Computed values

[PBE] InCu7O4 (C2/m), +1.2% biaxial strain in the (001) plane: calculated bandgap = 0.6 eV
[r2SCAN] ordered ZrPCl₀.₅Br₀.₅, sheet, in-plane εxx = εyy = -1%: calculated bandgap = 0.0 eV
[HSE06] N₂OTiZr (No. 8), pressure: 20 GPa: calculated bandgap = 2.4 eV
[GW (G0W0 from PBE)] NiAs-type MgTe (P63/mmc): calculated bandgap = 1.6 eV [measured: MgTe (phase not stated): band gap 3.49 eV]
[AM05] Fe₃GeIr₆Si₂ (No. 164): calculated bandgap = 0.0 eV
[HSE06] ordered Sn₀.₅Ge₀.₅Te (No. 12), R-3m ordering: calculated bandgap = 0.5 eV
[PBE] Cl₂CuLi (No. 31): calculated bandgap = 1.7 eV
[PBE] C54-titanium disilicide, pressure: 4 GPa: calculated bandgap = 0.0 eV [measured: TiSi2 (face-centred orthorhombic, Fddd) at ambient pressure: band gap 0 eV (a metal, no gap)]
[r²SCAN+rVV10] aluminium trichloride (No. 148): calculated bandgap = 5.8 eV
[PBEsol] Si7Ge (P-43m): calculated bandgap = 0.3 eV
[PBE] BiNaO₂ (No. 15), +0.75% uniaxial strain parallel to [001]: calculated bandgap = 1.2 eV
[PBEsol] ordered LiTa₀.₅Nb₀.₅O₃ (No. 38): calculated bandgap = 3.4 eV
[PBE] ordered PbHf₀.₅Zr₀.₅O₃ (No. 160), biaxially strained by -1.2% in the (11-20) plane: calculated bandgap = 2.9 eV
[PBE+D3] Cd2Hg2SeTe3 (R3m), +0.75% biaxial strain in the (0001) plane: calculated bandgap = 0.0 eV
[GW (G0W0 from PBE)] tetragonal perovskite barium metatitanate: calculated bandgap = 3.3 eV [measured: band gap 3.22 eV (perovskite)]
[rVV10] ottemannite Sn2S3 (Pnma), +2% biaxial strain in the (010) plane: calculated bandgap = 0.6 eV [measured: unstrained Sn2S3 (Pnma): band gap 1.1 eV]
[HSE06@PBE] BiKO₆Zr₂ (No. 25), pressure: 2.5 GPa: calculated bandgap = 4.8 eV
[optB88-vdW] ordered Sn₀.₂₅Ge₀.₇₅Te (No. 160): calculated bandgap = 0.3 eV
[GW (G0W0 from PBE)] magnesium germanium nitride (No. 156), ε = +3% along [0001], all other strain components zero: calculated bandgap = 1.2 eV [measured: MgGeN2 (Pna21): band gap 4.28 eV (film, optical transmittance)]
[HSE06] SnZnSSe, sheet, +2% uniaxial strain in its plane, at right angles to a shortest lattice vector, other dimensions held: calculated bandgap = 0.8 eV
[SCAN] TaO2Br (P42/mmc), at 4.5 GPa: calculated bandgap = 0.3 eV
[PBEsol] Al₃Ga₂InN₆ (No. 156), -1% uniaxial strain parallel to [0001]: calculated bandgap = 1.3 eV
[PBE] ordered Mo₀.₅W₀.₅S₀.₅Se₁.₅ (No. 156), -1.5% uniaxial strain parallel to [0001]: calculated bandgap = 0.7 eV
[PBE] CrHf₄N₅ (No. 87): calculated bandgap = 0.0 eV